First-principles data

compound & space group & system & experiment & method & volume [Å³ per atom] \\
\hline
BeCd2ZnSe4 & Pm & +1.5% biaxial strain in the (100) plane & - & PBE & 25.2 \\
In$_4$Al$_2$P$_5$As & Pmm2, orthorhombic & - & - & PET-MAD-S 1.6 (machine-learned potential) & 24.3 \\
zinc-blende GaAs & F-43m, cubic & biaxial ε$_∥$ = +1%, (110) plane & unstrained GaAs (F-43m): volume 22.59 Å³/atom (diffraction) & bond-order (force field) & 23.0 \\
Cd$_5$BeS$_3$Se$_3$ & P3m1, trigonal & - & - & r2SCAN & 25.1 \\
Sc$_2$In intermetallic & P6$_3$/mmc, hexagonal & - & - & vdW-DF-cx & 22.6 \\
MnFe$_2$CoPt$_2$ intermetallic & P2/m, monoclinic & - & - & PBE & 13.6 \\
wurtzite LiI & - & - & LiI (Fm-3m): volume 27.00 Å³/atom (diffraction) & PBEsol & 31.8 \\
BaSrHf2O6 & Imm2 & - & - & MACE-MPA-0 (machine-learned potential) & 14.4 \\
HfAg intermetallic & P4/nmm, tetragonal & - & - & PET-OMAD-S (machine-learned potential) & 18.8 \\
HfMoN$_2$ (hafnium molybdenum nitride) & P-3m1, trigonal & - & - & SevenNet-l3i5 (machine-learned potential) & 11.2 \\
Cu2AsCl & P-6m2 & at 2 GPa & - & LDA & 17.6 \\
Mn4Co4Si3Sn & Pm & - & - & PBE & 12.9 \\
TaWC$_2$ (tantalum tungsten carbide) & P4/mmm, tetragonal & - & - & PBE & 10.7 \\
TiGe3O8 & C2/m & +2% biaxial strain in the (010) plane & - & rigid-ion Morse (force field) & 9.9 \\
monoclinic CuGaSiO4 & Cc, #9 & +0.5% biaxial strain in the (001) plane & - & r2SCAN+D4 & 11.2 \\
Gd$_2$MoC$_2$ (gadolinium molybdenum carbide) & Pnma, orthorhombic & - & - & PBE+U & 17.7 \\